DFT results

BiMg2VO6 (Cmcm) by HSE06 → calculated direct gap E$_{g}$^dir 4.69 eV
Na4Al3Si3O12Cl (P63) by HSE06 → calculated direct gap E$_{g}$^dir 6.24 eV
NbTlO$_{4}$ (P2/c) by r2SCAN → calculated density 7.80 g/cm^3, cohesive energy 5.35 eV atom⁻¹
AlInSe$_{3}$ (R3m) by GW (G0W0 from r2SCAN) → calculated E$_{gap}$ 2.20 eV
Sn$_{2}$Ag$_{2}$Ca$_{2}$Te$_{5}$ (P3m1) by HSE06 → calculated E$_{gap}$ 1.07 eV
ZnCu$_{2}$I$_{6}$ (P2) by r2SCAN+rVV10 → E$_{f}$ -0.22 eV atom⁻¹
AgO (I41/a) by r2SCAN → calculated E$_{gap}$ 0.24 eV; vs measured: AgO (P21/c): band gap 1.0 eV (lower end of a quoted experimental range)
Sr$_{3}$Ge$_{2}$N$_{2}$ (P2$_{1}$/m) by r2SCAN → volume per atom 22.3 Å³ per atom; vs measured: volume 22.34 Å³/atom (diffraction)
WTe$_{2}$ (tungsten ditelluride) (R3m) by HSE06+D3 → volume per atom 23.2 Å³ per atom
CsCl4 (I41/amd) by r2SCAN+rVV10 → magnetic moment per atom 0.00 Bohr magnetons per atom
NOClF$_{4}$ (I4cm) by r2SCAN+D4 → E$_{f}$ -0.64 eV atom⁻¹
MnCaAsH (R-3m) by r2SCAN, averaged at 300 K → direction-averaged hole mass 0.73 mₑ